First-principles data

Ti3TaNi2 in Fmm2 by r2SCAN+rVV10 => calculated E_gap 0.00 eV
In2C3N6 in C2/m, using the Y2C3N6 cell parameters by DFT-PBEsol => calculated E_gap 0.37 eV
Pb2AlTaO6 in Pmm2 by B3LYP => calculated E_gap 2.92 eV
Cu2MgSiS4 in Pc by DFT-HSE06 => calculated E_gap 3.19 eV; vs experimental value: Cu2MgSiS4 (Pmn21): band gap 3.2 eV (powder, UV/Vis/NIR diffuse reflectance)
Sr2Zn3NiSi4N2 in C222 by DFT (LDA) => calculated E_gap 0.00 eV
BaZrO3 in P63/mmc by N12-SX => calculated E_gap 4.89 eV; vs experimental value: BaZrO3 (cubic perovskite, Pm-3m): band gap 4.76 eV (UV-visible transmittance)
t-HfO2, P = 2.5 GPa by DFT-HSE06 => calculated E_gap 6.39 eV; vs experimental value: HfO2 (phase not stated) at ambient pressure: band gap 5.65 eV (indirect)
c-Zr3N4 in I-43d, +1% biaxial strain in the (110) plane, other dimensions held by DFT-HSE06 => calculated E_gap 1.55 eV; vs experimental value: unstrained Zr3N4 (cubic Th3P4 type, I-43d): band gap 1.6 eV (direct; spectroscopy combined with theory, soft X-ray spectroscopy)
RaO2 in C2/m by DD-r2SCANH => calculated E_gap 5.55 eV
ordered In0.4Ga0.4Al0.2N in R3m by PBE0 => calculated E_gap 2.26 eV
Ti2RhPdGa2 in P-6m2 by vdW-DF3-opt1 => calculated E_gap 0.00 eV
CoMn2Ni in P4/mmm, using the CoPt2Ni cell parameters by HISS => calculated E_gap 0.00 eV